{"formula": "Cu3SbSe4", "sg": "I-42m", "case": "-0.75% biaxial strain in the (110) plane", "xc": "GGA-PBEsol", "density of states within about 0.2 eV of the Fermi energy [states/eV per atom]": 0.320, "strain energy per atom [meV per atom]": 0.831, "average in-plane stress (tensile positive) [GPa]": -0.732}
{"formula": "CaCrRh2", "sg": "P4/mmm", "case": "at 6 GPa", "xc": "SevenNet-l3i5 (machine-learned potential)", "atomic volume [Å3/atom]": 15.8}
{"formula": "TaMnPd₆", "sg": "P4/mmm", "xc": "GGA-PBEsol", "C11 [GPa]": 345.4, "C12 [GPa]": 104.2, "C13 [GPa]": 165.6, "C33 [GPa]": 300.3, "C44 [GPa]": 127.4, "Voigt-Reuss-Hill Poisson ratio ν_VRH": 0.301}
{"formula": "Pd₂NiSn₄", "sg": "R3̄m", "xc": "rMS-RPBEl", "remark": "doubtful: it includes the strain energy of another functional's geometry", "ΔHf [eV per atom]": -0.41}
{"formula": "Mo₆AlSi", "sg": "P4/mmm", "xc": "PBEsol+SOC", "density of states within about 0.2 eV of the Fermi energy [states/eV per atom]": 0.856}
{"formula": "ordered Sr₀.₂₅Ca₀.₇₅Mg", "sg": "P4/mmm", "xc": "HSE", "ΔHf [eV per atom]": -0.06}
{"formula": "PtCu₃Al₆", "sg": "P3m1", "xc": "GGA-PBEsol", "atomic volume [Å3/atom]": 15.0}
{"formula": "alpha-NiMoO4", "sg": "C2/m", "case": "+0.8% biaxial strain in the (100) plane", "xc": "PBEsol+DMFT", "maximum long-time d-shell magnetic moment in the paramagnetic phase [μ_B]": 1.847, "maximum equal-time d-shell moment [μ_B]": 1.896}
{"formula": "FePt₃Ni₄", "sg": "Immm", "xc": "GGA-PBEsol", "magnetization M [μ_B/atom]": 0.86}
{"formula": "NiPt₂AgAl₄", "sg": "Pmmm", "xc": "PBEsol+DMFT", "maximum long-time d-shell magnetic moment in the paramagnetic phase [μ_B]": 0.030, "maximum equal-time d-shell moment [μ_B]": 0.920, "quasiparticle mass enhancement 1/Z": 1.046}
{"formula": "AlFe₂Si", "sg": "Fm3̄m", "xc": "GGA-PBEsol", "crystallographic density Dx [g/cm3]": 6.473, "average nearest-neighbour interatomic distance [Å]": 2.404, "a-axis lattice constant [Å]": 5.552, "average of the 8 shortest interatomic distances from the Al site [Å]": 2.404}
{"formula": "MnPd₅Co₆", "sg": "Cmmm", "xc": "GGA-PBEsol", "crystallographic density Dx [g/cm3]": 10.39, "average nearest-neighbour interatomic distance [Å]": 2.583, "a-axis lattice constant [Å]": 3.681, "b-axis lattice constant [Å]": 11.03, "unit-cell edge length c [Å]": 7.404, "average of the 12 shortest interatomic distances from the Pd site [Å]": 2.610}
{"formula": "Ag₅Au₃", "sg": "P2/m", "xc": "r2SCAN+rVV10", "theoretical bandgap [eV]": 0.00}
{"formula": "BaHg2", "sg": "Imma", "xc": "r²SCAN", "atomic volume [Å3/atom]": 31.5}
{"formula": "C₁₀H₅ClS₃", "sg": "P1̄", "xc": "HSE06+D3", "atomic volume [Å3/atom]": 14.0}
{"formula": "LuNi₂TaO₆", "sg": "R3", "xc": "CAM-B3LYP", "theoretical bandgap [eV]": 7.89}
{"formula": "ZnTe", "sg": "P6₃/mmc", "xc": "GGA-PBEsol", "a-axis lattice constant [Å]": 4.480, "unit-cell edge length c [Å]": 6.475, "crystallographic density Dx [g/cm3]": 5.696, "average nearest-neighbour interatomic distance [Å]": 2.586, "expt.": "ZnTe (zincblende, F-43m): density 5.636 g/cm³"}
{"formula": "Ti5W4Ir", "sg": "P4/mmm", "xc": "GGA-PBEsol", "C33 [GPa]": 292.9, "C44 [GPa]": 62.26, "Voigt-Reuss-Hill Poisson ratio ν_VRH": 0.374, "polycrystalline longitudinal sound velocity [km/s]": 4.796, "transverse sound velocity vt of the polycrystalline aggregate [km/s]": 2.149, "Debye temperature from elastic wave velocities [K]": 290.8}
{"formula": "MoMn2Al5", "sg": "I4/mmm", "xc": "SevenNet-l3i5 (machine-learned potential)", "ΔHf [eV per atom]": -0.32}
{"formula": "Cu₂SbSn", "sg": "Cmmm", "xc": "r²SCAN", "density of states within about 0.2 eV of the Fermi energy [states/eV per atom]": 0.376, "mean Fermi speed [10⁵ m/s]": 10.68}
{"formula": "Hg₃HfSe₂Br₆", "sg": "P2₁/c", "xc": "GGA-PBEsol", "atomic volume [Å3/atom]": 29.7}
{"formula": "FeNi₉Cu₂", "sg": "P4/mmm", "xc": "r²SCAN", "R(589 nm) [%]": 68.04, "real part of the complex refractive index at 589 nm": 2.330, "optical constant k at λ = 589 nm": 4.251, "real part of the complex refractive index at 193 nm": 1.225, "optical constant k at λ = 193 nm": 2.088}
{"formula": "KNa₂VSe₄", "sg": "I4̄2m", "xc": "r²SCAN", "electron effective mass [mₑ]": 1.11}
{"formula": "Sr2LaSnO", "sg": "P4/mmm", "xc": "r²SCAN", "bulk modulus [GPa]": 57}
{"formula": "AlCo3", "sg": "Pm-3m", "case": "+1.5% biaxial strain in the (001) plane", "xc": "EAM (force field)", "atomic volume [Å3/atom]": 10.0}
{"formula": "CsSn₄Bi₃", "sg": "P4/mmm", "xc": "optB86b-vdW", "theoretical bandgap [eV]": 0.00}
{"formula": "palmierite-type Ba₃Nb₂O₈", "sg": "R3̄m", "xc": "HSE", "crystallographic density Dx [g/cm3]": 5.308, "average nearest-neighbour interatomic distance [Å]": 2.019, "a-axis lattice constant [Å]": 6.093, "unit-cell edge length c [Å]": 21.19, "mean distance between the Ba site and its first-shell neighbors [Å]": 2.726, "expt.": "a = 6.048, c = 21.289 Å (diffraction)"}
{"formula": "KIBr₂", "sg": "R3̄m", "xc": "HSE", "theoretical bandgap [eV]": 2.93}
{"formula": "C₄H₁₀Cl₂N₁₀Zn", "sg": "C2/c", "xc": "HISS", "theoretical lowest direct bandgap [eV]": 6.359}
{"formula": "Ba₆MgAu", "sg": "I4/mmm", "xc": "HSE", "atomic volume [Å3/atom]": 51.6}
{"formula": "Au₂AgSn₄", "sg": "R3̄m", "case": "under 4.5 GPa pressure", "xc": "PET-MAD-S 1.6 (machine-learned potential)", "atomic volume [Å3/atom]": 22.8}
{"formula": "ZrAu4", "sg": "I4/m", "case": "-1% biaxial strain in the (001) plane", "xc": "MACE-MPA-0 (machine-learned potential)", "atomic volume [Å3/atom]": 18.3}